Simulation summary

AM05 gives SrCu$_2$S$_2$ (I4/mmm) an atomic volume of 17.1 Å^3/atom.
DFT-PBEsol gives MnFe2Ni3 (C2/m) (-2% uniaxial strain along [100]) an a-axis lattice constant of 12.54 Å, a lattice constant b of 2.477 Å, a c lattice constant of 4.287 Å, a density ρ of 8.984 g/cc, a ⟨d$_{NN}$⟩ of 2.428 Å and a shortest center-to-vertex distance in the Ni coordination polyhedron of 2.428 Å.
r2SCAN+rVV10 predicts that AlBNP (Amm2) has an a-axis lattice constant of 6.915 Å, a lattice constant b of 3.146 Å, a c lattice constant of 16.82 Å, a density ρ of 2.254 g/cc and a ⟨d$_{NN}$⟩ of 1.765 Å.
DFT-PBEsol gives WRuN$_2$ (P3m1) an atomic volume of 11.1 Å^3/atom.
DFT-PBE predicts that B3 AlAs (remark: without LO-TO splitting) has a highest-frequency Γ mode without LO–TO splitting of 346 1/cm. In the lab, it shows a highest zone-centre phonon of 363 cm⁻¹ (zinc blende, Raman).
PET-OMAD-S (machine-learned potential) gives Ti$_2$TaRu$_3$ (Cmmm) a lowest Γ-point phonon frequency excluding acoustic modes (imaginary reported as negative) of 91.23 1/cm.
DFT (r2SCAN) gives TaNbP$_2$ (Imm2) an atomic volume of 15.9 Å^3/atom.
DFT-PBE predicts that WTa$_3$N$_4$ (P-3m1) has a calculated band gap of 0.00 eV.
PET-OMat-S (machine-learned potential) gives CaZrPd4P4 (C2/m) (-0.5% biaxial strain in the (100) plane) an atomic volume of 16.2 Å^3/atom.
MACE-MPA-0 (machine-learned potential) gives wurtzite GaP (P63mc) an atomic volume of 21.0 Å^3/atom. When GaP (F-43m) is measured, the volume is 20.24 Å³/atom (diffraction).
DFT (LDA) gives TiSi$_7$C$_8$ (P3m1) (biaxially strained by -4.5% in the (0001) plane) a calculated band gap of 0.29 eV.
vdW-DF-C09 predicts that CdMn3Te4 (P-3m1) (spins alternating (10-10) planes) (remark: doubtful: it includes the strain energy of another functional's geometry) has an energy relative to the FM-initialized state of -74.97 meV per Mn atom.
DFT-PBEsol gives Ge$_5$C (I-4m2) a density ρ of 5.530 g/cc, a ⟨d$_{NN}$⟩ of 2.264 Å, an a-axis lattice constant of 3.739 Å, a c lattice constant of 16.12 Å and an average distance from the C site to its 4 nearest neighbors of 2.141 Å.
DFT (r2SCAN) predicts that K$_5$AgS$_3$ (P-62m) has an electron effective mass m* of 0.35 mₑ.
DFT (r2SCAN) gives cubic Rb2SiF6 (Fm-3m) a static k value of 4.7.
DFT-PBEsol predicts that In3ClBr2 (P-6m2) (remark: without LO-TO splitting) has a highest-frequency Γ mode without LO–TO splitting of 146 1/cm.
DFT (LDA) gives HfSSe (P-3m1) (remark: without LO-TO splitting) a highest-frequency Γ mode without LO–TO splitting of 321 1/cm.
PET-MAD-S 1.6 (machine-learned potential) gives In$_3$P$_2$As (C222) (under uniaxial strain of +0.5% in the [010] direction) an atomic volume of 26.6 Å^3/atom.
DFT-PBEsol predicts that Al$_4$SbPAs$_2$ (Pm) (biaxially strained by -3% in the (001) plane) has an atomic volume of 22.7 Å^3/atom.
hybrid DFT (HSE06) predicts that SiGe$_5$N$_8$ (Pm) has a calculated lowest direct band-gap energy E$_{dir}$ of 3.821 eV.
PET-OMAD-S (machine-learned potential) predicts that TaP (P-6m2) has a shear modulus (VRH average) of 113.0 GPa, a Hill Young's modulus E$_H$ of 284.8 GPa, a stiffness matrix element C11 of 268.8 GPa, a stiffness matrix element C12 of 118.4 GPa, a stiffness matrix element C13 of 166.6 GPa and a stiffness matrix element C33 of 405.8 GPa.
DFT-PBE predicts that PbZnSeTe (R3m) has an atomic volume of 34.7 Å^3/atom.
DFT-PBE predicts that PbCaZr$_2$O$_6$ (P4/mmm) (remark: doubtful) has a hole effective mass m$_h$* harmonically averaged over directions of 1.875 mₑ.
PBE0 predicts that Ba3ZrTi2O9 (P4mm) has a calculated band gap of 3.99 eV.